According to DFT (r2SCAN), LiPt2 [Fd-3m] has a density ρ of 13.13 g/cm3, a decomposition energy (negative if stable) of 72 meV/atom, an atomisation energy per atom of 4.77 eV/atom and an electronic density of states at the Fermi level N(EF) of 0.35 per eV per atom. At the DFT (r2SCAN) level, the (101) surface plane of intermetallic Pt₃Sn₂ [Pnma, no. 62] shows a specific surface energy of 1.05 J/m2. According to DFT (r2SCAN), the (110) surface plane of strontium copper tin selenide SrCu₂SnSe₄ [I-4, no. 82] has a specific surface energy of 0.37 J/m2. According to r2SCAN+rVV10, AlGa₂AsSe₃ [Cm, no. 8] has a mean atomic volume of 23.8 Å³ per atom. At the DFT (r2SCAN) level, the (110) surface plane of intermetallic MgTiAu₂ [Fm-3m, no. 225] shows a ΔE_ads of undissociated CH₄ at the r²SCAN level of -0.22 eV. At the r2SCAN+U+rVV10 level, CrO₅P [P4/n, no. 85] shows a magnetic moment of 0.14 Bohr magnetons per atom. At the r2SCAN+rVV10 level, the (10-10) surface plane of scandium hafnium nitride ScHfN₂ [P6₃/mmc, no. 194] shows a specific surface energy of 2.12 J/m2. At the DFT (r2SCAN) level, the uranium nickel copper antimonide U₆Ni₃Cu₃Sb₈ [C2, no. 5] shows a magnetic moment of 0.75 Bohr magnetons per atom. At the r2SCAN+rVV10 level, In₂₄CuAs₇Se₄₈ [P1, no. 1] shows an incompressibility of 28 GPa. At the HSE06+MBD-FI (on r2SCAN+rVV10's structures) level, Bi3B5O12 [Pnma] (scheme: MBD-FI, parts: layers) shows an interlayer binding energy (HSE06+MBD-FI) of 57.06 meV/Å^2. At the DFT (r2SCAN) level, the (310) surface plane of intermetallic Fe₈Ni [C2/m, no. 12] shows a workfunction of 3.98 eV. According to DFT (r2SCAN), the (11-1) surface of La7Cu16CoO32 [P1] has a specific surface energy of 1.31 J/m2. According to DFT (r2SCAN), the (112) surface of TaW7 [P4/mmm] has a workfunction of 4.80 eV. According to DFT (r2SCAN), the indium vanadium rhenium oxide In₇V₈ReO₃₂ [C2/m, no. 12] has an incompressibility of 90 GPa. Measurements on GeSe (orthorhombic, Pnma) find a band gap of 1.14 eV (single crystal). At the hybrid DFT (HSE06) level, GeSe [Cmcm, no. 63] shows a calculated electronic band gap of 0.90 eV. According to DFT (r2SCAN), the (012) surface of YNbN2 [Pnma] has a workfunction of 2.68 eV. According to DFT (r2SCAN), the bismuth palladium telluride BiPd₂Te₂ [P6₃/mmc, no. 194] has a mean atomic volume of 24.5 Å³ per atom. At the DFT (r2SCAN) level, the (010) surface plane of titanium germanide Ti₆Ge₅ [Ibam, no. 72] shows a r²SCAN adsorption energy of O of -2.833 eV. At the DFT (r2SCAN) level, a neutral lanthanum-site vacancy in lanthanum palladium silicide La₃Pd₄Si₄ [Immm, no. 71] (La-rich) shows a defect formation energy of 4.26 eV. In the lab, SmTaO4 (C2/c) shows a density of 8.55 g/cm³ (X-ray diffraction). According to DFT (r2SCAN), SmTaO4 [P2/c] has a density ρ of 8.52 g/cm3 and a decomposition energy (negative if stable) of -69 meV/atom. At the r2SCAN+rVV10 level, Y2ZnSe4 [Fd-3m] shows a density ρ of 4.99 g/cm3, a decomposition energy (negative if stable) of 47 meV/atom and an atomisation energy per atom of 4.77 eV/atom. At the DFT (r2SCAN) level, ZrHfCN [R3m, no. 160] shows a magnetic moment of 0.00 Bohr magnetons per atom. At the DFT (r2SCAN) level, the (11-20) surface plane of titanium vanadium oxide TiVO₃ [R3c, no. 161] (remark: on (11−20), next to O, Ti and V) shows a r2SCAN dissociative adsorption energy of H₂ (adjacent fragments) of -0.51 eV. According to DFT (r2SCAN), the (01-13) surface plane of intermetallic Ir₂Pd [P-3m1, no. 164] has a workfunction of 4.91 eV. According to DFT (r2SCAN), CaZrN2 [R-3m] has a density ρ of 4.98 g/cm3 and an atomisation energy per atom of 6.10 eV/atom. According to DFT (PBEsol), the zirconium iron phosphide Zr₂₆FeP₂₇ [Fm-3m, no. 225] has a shear modulus of 80 GPa and a Young's modulus of 202 GPa. According to DFT (r2SCAN), the strontium bismuth niobium oxide SrBi₂Nb₂O₉ [Cmc2₁, no. 36] has a shear modulus of 55 GPa and a Young's modulus of 131 GPa. At the DFT (r2SCAN) level, Y₆SbO₁₂ [R-3, no. 148] shows a magnetic moment of 0.05 Bohr magnetons per atom. According to DFT (r2SCAN), the copper magnesium fluoride CuMgF₅ [C2/c, no. 15] has a magnetic moment of 0.00 Bohr magnetons per atom. According to r2SCAN+D4, Ga₂SO₉TeH₂ [P2₁/m, no. 11] has a calculated smallest valence-to-conduction band separation at the same k-point of 5.01 eV. According to an estimate of Ce³⁺'s light (PBEsol ΔSCF and a learned potential's force constants, scaled to measurement), Ca2PN3 [Cmce] has an estimated photon energy of 5d → 4f emission from trivalent cerium of 1.94 eV. According to r2SCAN+U, delafossite RhCuO₂ has an incompressibility of 180 GPa.